Calculated properties

Task: estimate the GFN1-xTB (tight binding) result for hexagonal boron nitride.
Answer: volume per atom 9 A^3/atom
In experiments on BN (P63/mmc), the volume is 9.04 Å³/atom (diffraction).

Task: estimate the r2SCAN+rVV10 result for SiBi$_4$Te$_7$ (space group P$\bar{3}$m1).
Answer: volume per atom 33 A^3/atom

Q: What does DFT-LDA give for Hg3ZnSTeSe2 (space group Amm2)?
A: The volume per atom is 27 A^3/atom.

Q: What does WC give for CoY (space group Cmcm)?
A: The volume per atom is 19 A^3/atom.

Task: estimate the r2SCAN meta-GGA result for K2CaTiSe4 (space group P-1) (P-1 order).
Answer: volume per atom 27 A^3/atom

Task: estimate the rMS-RPBEl result for NiCu6 (space group R-3).
Answer: volume per atom 11 A^3/atom

Task: estimate the DFT-LDA result for Zn$_2$BaAs$_2$ (space group P$\bar{3}$m1).
Answer: volume per atom 23 A^3/atom
As measured, Zn2BaAs2 (Pnma) has a volume of 23.19 Å³/atom (diffraction).

Q: What does DFT (PBEsol) give for IrNbSi (space group Imma)?
A: The volume per atom is 14 A^3/atom.
In the lab, IrNbSi (Pnma) shows a volume of 14.76 Å³/atom (diffraction).

Q: What does r2SCAN+rVV10 give for Ge$_3$S$_2$Te$_4$ (space group P3m1) (at 4 GPa)?
A: The volume per atom is 23 A^3/atom.

Task: estimate the HSE06 hybrid DFT result for Pd$_9$MnTa$_2$ (space group I4/mmm) (-1.2% uniaxial strain along [100]) (remark: not the ground state).
Answer: volume per atom 15 A^3/atom

Q: What does r2SCAN meta-GGA give for GaCoU (space group P$\bar{6}$2m) (+1.6% biaxial strain in the (0001) plane) (remark: doubtful)?
A: The volume per atom is 17 A^3/atom.

Q: What does LAK give for Mg$_6$Te$_5$Se (space group C2/m) (-2.4% uniaxial strain along [010])?
A: The volume per atom is 26 A^3/atom.

Q: What does r2SCAN meta-GGA give for GeSi$_6$C (space group Amm2) (-0.75% uniaxial strain along [001])?
A: The volume per atom is 18 A^3/atom.

Task: estimate the r2SCAN+rVV10 result for C$_5$FeSe$_5$ (space group C2/c) (+1% biaxial strain in the (100) plane).
Answer: volume per atom 25 A^3/atom

Q: What does DFT (PBEsol) give for NiMo$_2$W$_2$ (space group P1) (remark: doubtful: it relaxed to a cell whose proportions differ from the given one's by over 8%)?
A: The volume per atom is 15 A^3/atom.

Q: What does r2SCAN meta-GGA give for LiNaB$_2$C$_2$ (space group P$\bar{6}$m2) (+2% uniaxial strain along [0001])?
A: The volume per atom is 9 A^3/atom.

Task: estimate the r2SCAN meta-GGA result for Al$_2$InSc$_3$N$_6$ (space group Amm2) (+1.2% uniaxial strain along [010]).
Answer: volume per atom 11 A^3/atom

Q: What does r2SCAN meta-GGA give for Co$_2$FeB (space group Pnma) (-1.2% biaxial strain in the (010) plane)?
A: The volume per atom is 9 A^3/atom.

Task: estimate the DFT (PBEsol) result for Nb$_2$ZrSi$_2$C$_5$ (space group P3m1) (P3m1 order with 30% unlike pairs).
Answer: volume per atom 13 A^3/atom

Q: What does PET-OMat-S (machine-learned potential) give for CdAg$_2$GeTe$_3$S (space group P1) (P1 order with 67% unlike pairs)?
A: The volume per atom is 31 A^3/atom.

Q: What does DFT (PBEsol) give for Bi$_4$CuPd$_3$Sr$_2$ (space group P$\bar{4}$m2) (-2.4% uniaxial strain along [100])?
A: The volume per atom is 25 A^3/atom.

Task: estimate the vdW-DF2 result for Ga$_3$In$_3$Sb$_2$As$_4$ (space group P3m1).
Answer: volume per atom 32 A^3/atom

Task: estimate the DFT-LDA result for AlAuB4 (space group P6/mmm).
Answer: volume per atom 9 A^3/atom

Task: estimate the SevenNet-l3i5 (machine-learned potential) result for Co$_4$NiGe$_2$ (space group R$\bar{3}$m) (-0.75% biaxial strain in the (0001) plane).
Answer: volume per atom 12 A^3/atom

Task: estimate the HSE06 hybrid DFT result for Ga$_3$Zn$_3$Ag$_2$ (space group R32).
Answer: volume per atom 17 A^3/atom

Task: estimate the PET-OMat-S (machine-learned potential) result for CoCu2 (space group P-3m1).
Answer: volume per atom 11 A^3/atom

Q: What does DFT (PBEsol) give for MgAg2F8 (space group I422)?
A: The volume per atom is 13 A^3/atom.

Task: estimate the BEEF-vdW result for LiO2Cl (space group P42/ncm) (remark: doubtful: it relaxed to a cell whose proportions differ from the given one's by over 8%).
Answer: volume per atom 16 A^3/atom
Measurements on it find a volume of 14.35 Å³/atom (293 K, diffraction).

Q: What does r2SCAN meta-GGA give for RuBa$_3$Sb$_2$O$_6$ (space group P$\bar{3}$m1)?
A: The volume per atom is 17 A^3/atom.

Q: What does rev-vdW-DF2 give for PbSi$_6$C$_3$ (space group R3m)?
A: The volume per atom is 15 A^3/atom.

Task: estimate the DFT (PBEsol) result for MnCu4Al5 (space group P4/mmm) (-2.25% biaxial strain in the (100) plane).
Answer: volume per atom 13 A^3/atom

Q: What does TM give for MgBeO$_2$ (space group I$\bar{4}$2d)?
A: The volume per atom is 9 A^3/atom.